First-principles data

When orthorhombic CaCdZn in Ima2 is calculated with WC, the density of states within about 0.2 eV of the Fermi level is 0.573 states/eV per atom.
When RbVMnO6 in Imma is calculated with DFT-r2SCAN (remark: doubtful: it includes the strain energy of another functional's geometry), the formation energy is -1.78 eV/atom.
We ran DFT-PBE on NaAsF4 in Cmmm and found that its calculated band gap is 2.40 eV.
We ran SCAN on orthorhombic TlGaAlSb$_3$ in Imm2 and found that its calculated band gap is 0.00 eV.
We ran DFT-r2SCAN on an isolated sheet of tantalum(IV) selenide (TaSe$_2$) (-1.2% in-plane biaxial strain) and found that its calculated band gap is 0.00 eV.
We ran DFT-PBE on alpha-BIBO and found that its volume is 12.4 Å³/atom. Measurements on BiB3O6 (C2) find a volume of 11.13 Å³/atom (diffraction).
When CsCl-type AlNi is calculated with DFT-PBEsol, the volume is 11.8 Å³/atom. In the lab, it shows a volume of 11.96 Å³/atom (diffraction).
When Cu2FeGeS4 in I-42m (+1.6% uniaxial strain along [001]) is calculated with DFT-PBE (remark: not the ground state), the mean transverse strain is -0.556 %.
When triclinic cupric tungstate in P$\bar{1}$ is calculated with TPSS, the net magnetic moment is 0.17 μB/atom.
We ran DFT-PBE on SnSi7 in P-43m (+0.5% biaxial strain in the (001) plane) and found that its density is 2.945 g/cm³, its mean distance to the nearest neighbour is 2.417 Å, its shortest distance from Sn to its first shell of neighbours is 2.551 Å, its longest distance from Sn to its first shell of neighbours is 2.551 Å and its strain normal to the (001) plane is -0.385 %.
When orthorhombic InAlPSb in Pmm2 (uniaxial strain ∥ [001]: -1%) is calculated with GW (G₀W₀@LDA), the calculated smallest direct gap is 0.555 eV.
When orthorhombic K$_2$TeOF$_4$ in Cmcm is calculated with optB88-vdW, the calculated smallest direct gap is 4.902 eV.
When tetragonal Fe$_5$Co$_4$Pt in P4/mmm is calculated with DFT-r2SCAN, the density of states within about 0.2 eV of the Fermi level is 0.463 states/eV per atom, the spin polarisation near the Fermi level is -44.40 % and the largest spin moment on one atom is 3.187 μB.
When monoclinic GeSi$_2$O$_6$ in C2 (uniaxial strain ∥ [001]: +2.4%) is calculated with DFT-PBEsol, the mean electron effective mass is 0.52 m_e.
When an isolated sheet of LiBiCl$_4$ (-0.75% in-plane biaxial strain) is calculated with DFT-PBE, the electron affinity is 4.61 eV.
We ran DFT-PBE on orthorhombic MnCoPtNi in Pmmm and found that its density of states within about 0.2 eV of the Fermi level is 1.073 states/eV per atom, its mean Fermi velocity is 2.747 10⁵ m/s, its spin polarisation near the Fermi level is 33.75 % and its largest spin moment on one atom is 2.903 μB.
We ran DFT (LDA) on MgAl2ZrO6 in P4/mmm (remark: doubtful: it includes the strain energy of another functional's geometry) and found that its formation energy is -3.06 eV/atom.
When orthorhombic GeTaCSn in Pmm2 is calculated with MACE-MPA-0 (machine-learned potential) (remark: doubtful: it relaxed to a cell whose proportions differ from the given one's by over 8%), the volume is 19.8 Å³/atom.
When cubic SnSi$_3$C$_4$ in P$\bar{4}$3m (biaxial ε$_∥$ = +0.5%, (111) plane) is calculated with GFN1-xTB (tight binding) (remark: doubtful), the hole mass (harmonic mean over directions) is 1.106 m_e.
When hexagonal YSc in P$\bar{6}$m2 (under uniaxial strain of +1.5% in the [0001] direction, other dimensions fixed) is calculated with DFT-PBEsol, the density of states within about 0.2 eV of the Fermi level is 1.975 states/eV per atom, the mean Fermi velocity is 2.491 10⁵ m/s, the energy relative to the unstrained cell is 1.993 meV/atom and the uniaxial stress, positive in tension is 1.345 GPa.
When TaNbW2Se8 in Pmm2 (-3.6% biaxial strain in the (010) plane) is calculated with GFN1-xTB (tight binding), the volume is 17.4 Å³/atom.
When Ruddlesden-Popper barium orthoplumbate is calculated with DFT-PBE, the static dielectric constant is 40.1.
We ran PET-OMAD-S (machine-learned potential) on Mg4SSeTe2 in Pm (Pm-ordered, unlike-pair fraction 62%) and found that its energy relative to the Pm order with 46% unlike pairs is -19.54 meV/atom.
We ran DFT-PBE on rock salt molybdenum mononitride and found that its formation energy is -0.22 eV/atom. Experiment gives MoN (phase not stated) a formation enthalpy of -17 kcal/mol.
We ran DFT-PBEsol on Hf2N in P42/mnm (+1.5% biaxial strain in the (001) plane) (remark: doubtful) and found that its energy relative to the unstrained cell is 8.944 meV/atom.
We ran DFT (LDA) on rhombohedral CuTaO$_3$ in R$\bar{3}$c (at p = 6 GPa) and found that its calculated smallest direct gap is 0.944 eV. In experiments on CuTaO3 (R-3c) at ambient pressure, the band gap is 2.23 eV (powder, diffuse reflectance).
We ran MACE-MPA-0+D3(BJ) (machine-learned potential) on rhombohedral Li$_2$ZrTeO$_6$ in R3 and found that its formation energy is -2.33 eV/atom.
We ran DFT-PBE on orthorhombic TaNbSe$_5$ in Amm2 and found that its density of states within about 0.2 eV of the Fermi level is 0.624 states/eV per atom.
When tetragonal LaC2 in I4/mmm (-0.8% uniaxial strain along [001]) is calculated with WC, the density of states within about 0.2 eV of the Fermi level is 0.321 states/eV per atom, the mean Fermi velocity is 7.657 10⁵ m/s, the energy relative to the unstrained cell is 1.155 meV/atom and the uniaxial stress, positive in tension is -3.093 GPa.
When rhombohedral Cd$_3$Hg$_2$S$_3$Se$_2$ in R3m (biaxial ε$_∥$ = -1%, (0001) plane) is calculated with HSE06+D3(BJ), the calculated band gap is 0.62 eV.
When SnGe2S3 in Immm is calculated with DFT-PBEsol, the volume is 20.5 Å³/atom.
When Ba2TiSnO6 in Pmm2 (+0.5% biaxial strain in the (010) plane) is calculated with rigid-ion Morse (force field) (remark: doubtful), the energy relative to the unstrained cell is 0.523 meV/atom and the mean in-plane stress, positive in tension is 1.238 GPa.